Pb2SSe (R-3m), neutral Se vacancy, 28-atom cell, from the pure elements by optB86b-vdW (remark: doubtful: it includes the strain energy of another functional's geometry) → formation enthalpy 2.19 eV
NbTaLiNaO6 (R3) by r²SCAN → formation energy per atom -2.87 eV per atom
Se5S (C2) by HSE06@PBE → computed widest band gap in the vicinity of the Fermi level 1.326 eV, computed energy gap between occupied and unoccupied states 1.326 eV
AlScIn2O6 (P-6m2), neutral Sc vacancy defect, relative to the pure elements, supercell of 40 atoms by PBE (remark: doubtful: it includes the strain energy of another functional's geometry) → formation enthalpy 12.76 eV
SnHfS4, Cl replacing S (next to 2 Hf and 1 Sn) in a sheet, 12.5% Cl doping by MS2 → DOS near EF (about ±0.4 eV) 0.158 states/eV per atom
CdCs2Se2O6 (R-3m) by PBEsol → unit-cell parameter a 5.826 angstrom, c-axis lattice parameter 20.70 angstrom, volumetric mass density 5.176 g/cm^3, mean nearest-neighbour distance 2.045 angstrom, average distance between Se and its 3 nearest neighbours 1.722 angstrom; vs experiment: a = 5.825, c = 20.801 Å (298 K, diffraction)
Al2Ru (I4/mmm), neutral Ru antisite on the Al site, in the aluminum-rich limit, using a cell of 27 atoms by SevenNet-l3i5 (machine-learned potential) → formation enthalpy 3.30 eV
(11-20)-oriented Al2NP surface (P3m1), 8.6 Å thick film by r²SCAN → mean nearest-neighbour distance 1.972 angstrom, slab thickness between the outermost nuclei 7.987 angstrom, shortest interatomic distance 1.797 angstrom
WZrC (P3m1), neutral Zr antisite on the W site, relative to the pure elements, supercell of 27 atoms by PET-MAD-S 1.6 (machine-learned potential) → formation enthalpy -0.66 eV
FeBiI (Pmn21), (100) surface, 9.3 Å film by PBEsol → mean nearest-neighbour distance 2.541 angstrom, slab thickness between the outermost nuclei 7.697 angstrom, shortest interatomic distance 2.471 angstrom
Ag3PS4 (Pmn21) by PET-OMAD-S+D3(BJ) (machine-learned potential) → atomic volume 19.5 Å^3/atom; vs experiment: volume 21.32 Å³/atom (diffraction)
chalcopyrite MgSnAs2 (I-42d), (110) surface, 6.5 Å film by PBEsol+D3(BJ) → ionization potential 5.08 eV
InAgI4 (P2/m), two-dimensional structure, N = 2 layers by HSE06@PBE → ionization potential 6.27 eV
Mo2W2S5Se3, two-dimensional structure by r²SCAN (remark: doubtful) → ionization potential 5.51 eV
cubic perovskite NbNaO3 by MACE-MPA-0 (machine-learned potential) → atomic volume 12.9 Å^3/atom; vs experiment: volume 12.24 Å³/atom (diffraction)
SnCuAg, film with its surfaces parallel to the (001) planes, about 13 Å thick, with indium in place of the outermost tin by PBEsol → mean nearest-neighbour distance 2.684 angstrom, out-of-plane distance between the outermost atoms 9.895 angstrom, distance from a substituted site to the nearest host atom in the film 2.750 angstrom